Calculated properties

- Ge3Se4 in No. 19: r2SCAN+rVV10 computed energy gap 1.39 eV
- intermetallic HfPdZn in No. 62, without spin polarization: r2SCAN meta-GGA computed energy gap 0.00 eV
- BaBS3 in No. 14: HSE06 hybrid DFT computed energy gap 3.69 eV
- hafnium germanate in No. 88: HSE06 hybrid DFT computed energy gap 6.21 eV
- BiGeTe3 in No. 148: HSE06 hybrid DFT computed energy gap 0.83 eV
- FeNiP in P-62m: r2SCAN meta-GGA computed energy gap 0.00 eV
- Mg3GaN in Pm-3m: HSE06 hybrid DFT computed energy gap 0.00 eV
- intermetallic NaBi in No. 123: r2SCAN+rVV10 computed energy gap 0.00 eV [experimental value: band gap 0 eV (a metal, no gap)]
- zircon-type NbBO4: evGW0 computed energy gap 4.59 eV
- (CH6N3)(C3H2O5N5)·H2O in No. 2: HSE06 hybrid DFT computed energy gap 2.91 eV
- tantalum germanide Ta3Ge in No. 82: r2SCAN meta-GGA computed energy gap 0.00 eV [experimental value: Ta3Ge (A15 (Cr3Si type), Pm-3n): band gap 0 eV (a metal, no gap)]
- La3Zn2Ge2 in Immm: r2SCAN meta-GGA computed energy gap 0.00 eV